- ordered Sc₀.₅In₀.₅N [#12], (001) biaxial strain, ε = +1%: PBE computed direct gap Eg,dir 1.416 eV
- rutile SnO2 [P42/mnm]: PBE computed direct gap Eg,dir 0.682 eV [experiment: band gap 3.8 eV (rutile, powder, UV-vis-NIR diffuse reflectance)]
- ordered GeS₀.₂₅Se₀.₂₅Te₀.₅ [#6], (010) biaxial strain, ε = -0.5%: AM05 (remark: doubtful: the gap is so narrow that the bands may be crossed or inverted) computed direct gap Eg,dir 0.242 eV
- ZrGeO₄ [#65]: r2SCAN computed direct gap Eg,dir 1.804 eV
- InScO₃ [#155]: PBE0 computed direct gap Eg,dir 5.447 eV
- wurtzite AlSb [P63mc], +1% biaxial strain in the (11-20) plane: GLLB-SC computed direct gap Eg,dir 1.783 eV [experiment: unstrained AlSb (phase not stated): smallest direct gap 2.2 eV (77 K)]
- Nb₂AgNaO₆ [#146]: revTPSS computed direct gap Eg,dir 2.038 eV
- ordered Si₀.₅Ge₀.₅ [#156]: GW (G₀W₀@PBEsol) computed direct gap Eg,dir 1.511 eV